CaYCuAg in F-43m / HSE / energy of formation: -0.18 eV per atom
rhombohedral potassium niobate in #160 / r²SCAN / volume: 13.0 Å³ per atom [observed: KNbO3 (P4mm): volume 12.98 Å³/atom (diffraction)]
Mg$_{3}$Hg$_{2}$ZnSe$_{6}$ in #156 / PET-MAD-S 1.6 (machine-learned potential) / volume: 26.9 Å³ per atom
defect stannite cadmium indium telluride / r²SCAN / lowest optical phonon at the zone centre (negative if imaginary): 45.33 cm⁻¹
Li$_{4}$Ag$_{3}$AuS$_{4}$ in #12 / r²SCAN / static permittivity: 8.4
Ir$_{4}$Co in #166 / HISS / volume: 13.7 Å³ per atom
Ti$_{4}$CN in #119 / PET-OMAD-S (machine-learned potential) / energy of formation: -1.09 eV per atom
TiCoS2 in P-31m / PET-OMat-S (machine-learned potential) (remark: doubtful: the cell and its end members may not have kept one structure) / energy of mixing from TiS and CoS in the P63/mmc structure: 54.43 meV/atom